First-principles data

Q: What does DFT (PBE) give for CuPt-ordered GaAs0.5Sb0.5?
A: The enthalpy of formation is -0.22 eV atom⁻¹.

Task: estimate the DFT (PBEsol) result for a slab model of the (110) surface of In1 P1 (about 8 Å thick, with Sb for the outermost P).
Answer: average distance from each atom to its closest neighbor 2.571 Å, vertical distance between the top and bottom atoms 7.516 Å and distance from a substituent to the closest unsubstituted atom of the slab 2.740 Å

Task: estimate the MACE-MPA-0+D3(BJ) (machine-learned potential) result for ordered Mg0.5Zn0.5O (R-3m).
Answer: volume per atom 9.6 Å^3/atom

Task: estimate the DFT (PBEsol) result for the (11-20) surface of Bi1 Hf1 Sb1 Sr1 (R3m) (8.5 Å film).
Answer: ionization energy 3.74 eV

Task: estimate the DFT (PBE) result for the (010) surface of S1 Sb2 Te2 (C2/m) (6.2 Å film) (remark: doubtful: the cells may differ in a second way, such as a distortion that only some of them made, so their differences needn't come from the stated change).
Answer: CBM depth below vacuum 4.49 eV

Q: What does MACE-MPA-0 (machine-learned potential) give for HfNbO4 (I41/amd)?
A: The enthalpy of formation is -3.03 eV atom⁻¹.

Task: estimate the PET-MAD-S 1.6 (machine-learned potential) result for a neutral Ge vacancy (VGe) in Ge1 Si1 Ti1 (Fdd2) (36-atom cell, from the pure elements).
Answer: formation energy E_f 1.60 eV

Q: What does PET-MAD-S 1.6 (machine-learned potential) give for ordered In0.5Ga0.5Sb (P3m1)?
A: The enthalpy of formation is -0.20 eV atom⁻¹.

Task: estimate the MACE-MPA-0 (machine-learned potential) result for a neutral O vacancy (site 3 of 3) in orthorhombic tridymite (SiO2) (C2221) (36-atom cell, O-rich).
Answer: formation energy E_f 5.69 eV

Task: estimate the HSE06@PBE result for the (11-20) surface of ferroelectric LiTaO3 (7.8 Å film).
Answer: theoretical bandgap 4.87 eV
As measured, bulk LiTaO3 (R3c) has a band gap of 4.53 eV (powder, diffuse reflectance).

Q: What does PW91 give for the (10-11) surface of Ba2 N1 (R-3m) (16.8 Å film)?
A: The WF is 2.07 eV.

Q: What does MACE-MPA-0 (machine-learned potential) give for a neutral Mg vacancy (VMg) in pyrite-type MgO2 (24-atom cell, Mg-rich)?
A: The formation energy E_f is 6.98 eV.

Task: estimate the DFT (PBEsol) result for the (010) surface of Cd4SSe3 (Cm) (4.3 Å film).
Answer: surface energy per unit area 0.29 J m-2

Task: estimate the DFT-LDA result for F substituting for O (site 3 of 4) in a sheet of CuGaO2 (25% F) (remark: doubtful).
Answer: WF 4.97 eV

Q: What does SevenNet-0 (machine-learned potential) give for a neutral In self-interstitial (In_i) in ordered In1.5Ga0.5S3 (R3) (30-atom cell, from the pure elements)?
A: The formation energy E_f is 0.32 eV.

Task: estimate the DFT (PBE) result for a neutral Na vacancy (VNa) in Fe1 N1 Na1 (Cmc21) (under -1% of biaxial strain in the (10-10) plane (on the ordered crystal's own axes), 24-atom cell, from the pure elements).
Answer: formation energy E_f 0.68 eV